| crystal | space group | case | functional | volume [Å³ per atom] | experiment |
|---|---|---|---|---|---|
| rhombohedral ordered Ga₀.₅Al₀.₅P₀.₅As₀.₅ | R3m, #160 | -1% strain applied along the [0001] axis | DFT (PBEsol) | 21.4 | - |
| orthorhombic GeLiRh₂ | Immm, #71 | - | HSE06 hybrid DFT | 12.4 | - |
| Cu3N | Pm-3m | - | DFT (PBEsol) | 13.4 | volume 13.87 Å³/atom (diffraction) |
| monoclinic Ba₂Se₃Sr₄Te₃ | C2/m, #12 | - | r2SCAN meta-GGA | 36.2 | - |